Simulation summary

Crystal  Symmetry  System  Method  Remark  Result  observed
Pr3Cu4Sn4  Immm  (011) surface  RPBE  on (011), next to Pr and Sn  RPBE activation energy for H2 dissociation from the gas phase 0.61 eV; DFT-RPBE transition state energy for dissociative chemisorption of H2 0.61 eV; RPBE dissociative adsorption energy of H2 (adjacent fragments) 0.06 eV  -
Sc3MgC  Pm-3m  -  DFT (r2SCAN)  -  maximum atomic magnetic moment μ_max 0.15 μB; volume magnetization μ_0M 0.12 T; Fermi-level spin polarization magnitude 27 %; energy change from FM to the most stable non-FM ordering 12 meV per magnetic atom  -
Ge4SSnTe4  R3m, No. 160  -  hybrid DFT (HSE06)  -  calculated E_g^dir 0.74 eV; calculated band gap with SOC 0.69 eV  -
Sr2ReN3  C2/c  -  DFT (r2SCAN)  -  shear modulus G 61 GPa; Young's modulus of elasticity 153 GPa  -
C40 Ge2Ta  -  compare: mixture  DFT (LDA)  -  DFT-LDA atomic volume 15.46 Å3/atom; LDA-calculated formation enthalpy ΔH_f at 0 K -0.319 eV per atom  volume = 15.79 Å³/atom (diffraction)
wolframite-type InVO4  P2/c  -  HSE06 with spin-orbit coupling where it matters, at 300 K  -  HSE06 electron DOS mass 3.58 m_0  -
O6Si2Sn (11-1)  C2/c, No. 15  -  DFT (r2SCAN)  -  surface energy 1.13 J/m²  -
Lu7Ru2Te2 (010)  Imm2, No. 44  -  DFT (r2SCAN)  -  surface energy 0.73 J/m²  -
Al2Hf3Pd3 (041)  Cmcm, No. 63  -  DFT (r2SCAN)  -  surface energy 1.70 J/m²  -
ZnRuO4  P2/c  interstitial P  DFT (r2SCAN)  may include the filling of a band  E_b of one added P atom 6.52 eV  -
Ga2HoNi  Cmcm, No. 63  -  DFT (r2SCAN)  4f moments left out  total magnetic moment per atom 0.00 μB per atom  -
Ag18N6O18RhSe5  P1, No. 1  -  DFT (r2SCAN)  -  maximum atomic magnetic moment μ_max 0.24 μB; volume magnetization μ_0M 0.00 T; energy change from FM to the most stable non-FM ordering -4 meV per magnetic atom  -
GaPt (112)  P4/mmm, No. 123  -  DFT (r2SCAN)  -  electron work function 4.66 eV  -
HfNZr (012)  Pmn2_1, No. 31  -  DFT (r2SCAN)  -  surface energy 2.21 J/m²  -
anti-Ruddlesden-Popper Ca4OSb2  I4/mmm, No. 139  -  hybrid DFT (HSE06)  -  enthalpy of formation -1.74 eV per atom  -
Co8Rh15S32Ti  R3m, No. 160  -  hybrid DFT (HSE06)  -  calculated band gap E_g 0.00 eV  -
CGaTa2 MAX phase  -  spin polarisation off  DFT (r2SCAN)  -  ρ 13.02 g/cc; cohesive energy 7.13 eV per atom; DOS at the Fermi level 0.376 per eV per atom  CGaTa2 (P63/mmc): density = 13.01 g/cm³ (X-ray diffraction)
Co2PdNb4S12  C2/m  (40-3) surface, no spin  DFT (r2SCAN)  -  surface energy 0.12 J/m²  -
Cu2MoO4  Fddd  interstitial Na  r2SCAN, against HSE06's band edges  -  donor transition level below the conduction band minimum 0.95 eV; defect acceptor level above the valence band edge 1.88 eV; distance of the deepest charge transition level from the closer band edge 0.95 eV  -
Ga2Ta3  P4/mbm, No. 127  -  DFT (r2SCAN)  -  elongation ratio of the Wulff shape 1; flatness of the equilibrium crystal shape 1.013; Wulff area ratio A_{hkl}/A_total for the dominant form 59 %; area-weighted mean surface energy from the Wulff construction 2.50 J/m²; formation energy ΔE_f for a 5 nm crystallite -0.044 eV per atom; degree of sphericity of the equilibrium crystal habit 0.96  -
Ba2Se4Si  P2_1/m, No. 11  -  DFT (r2SCAN)  -  shear modulus G 15 GPa; Young's modulus of elasticity 38 GPa  -
BaInBi  P3m1  -  HSE06 with spin-orbit coupling  -  calculated band gap E_g 0.28 eV  -
ScNbNi2Sn2  I-42d  -  r2SCAN+rVV10  -  bulk modulus K 135 GPa  -
Lu2CCl2  R-3m  -  r2SCAN+rVV10  -  enthalpy of formation -1.88 eV per atom  -